DFT results

- In4Ga3BN8 [Pm]: DFT-PBE volume 13.0 Å³/atom
- Ag3Zn3Sn2 [Pm], +1% biaxial strain in the (010) plane: DFT (r2SCAN) calculated band gap 0.00 eV
- Zr4S3Se5 [P3m1]: HSE03 calculated smallest direct gap 1.466 eV
- GaAlN2 [P3m1]: HSE06@PBE calculated smallest direct gap 3.887 eV
- NiCuIn3 [P3m1], -1.5% [1-100] uniaxial strain, lateral dimensions fixed: DFT-PBEsol mean distance to the nearest neighbour 2.619 Å, shortest distance from Cu to its first shell of neighbours 2.630 Å, longest distance from Cu to its first shell of neighbours 2.964 Å
- VN [Fm-3m], at 9 GPa: DFT-PBEsol (remark: without LO-TO splitting) top optical phonon 424 cm-1
- rutile SnO2, +1% (001) biaxial strain: LAK calculated smallest direct gap 1.583 eV; vs lab value: unstrained SnO2 (rutile, P42/mnm): band gap 3.7 eV
- HNiO2 [C2/m]: DFT-PBEsol mean distance from the Ni site to its 6 nearest neighbours 1.934 Å
- Tl4GaAlSb6 [Pm]: PET-OMat-S (machine-learned potential) bulk modulus 35 GPa
- LaPtSb [P-6m2]: DFT-PBEsol (remark: without LO-TO splitting) top optical phonon 190 cm-1
- SnSiC2 [P3m1]: DFT-PBE hole mass (harmonic mean over directions) 0.457 m_e
- chalcopyrite CdGeAs2 [I-42d], +0.75% (001) biaxial strain: DFT (LDA) volume 24.5 Å³/atom
- Bi2MnGeTe5 [P3m1]: DFT-PBEsol net moment 0.56 μB/atom
- WO2 [R3m]: HSE06@PBE calculated band gap 1.70 eV
- HfWO5 [Pmn21], -1% (100) biaxial strain: DFT-PBE mean electron mass 0.72 m_e
- SrAgAs [P63/mmc], ε_[1-100] = -1.2%, uniaxial: DFT (LDA) lattice constant a 4.404 Å, lattice constant c 8.197 Å, density 6.469 g/cm³, mean distance to the nearest neighbour 2.781 Å, shortest distance from As to its first shell of neighbours 2.547 Å, longest distance from As to its first shell of neighbours 2.557 Å; vs lab value: unstrained SrAgAs (P63/mmc): a = 4.528, c = 8.294 Å (powder XRD)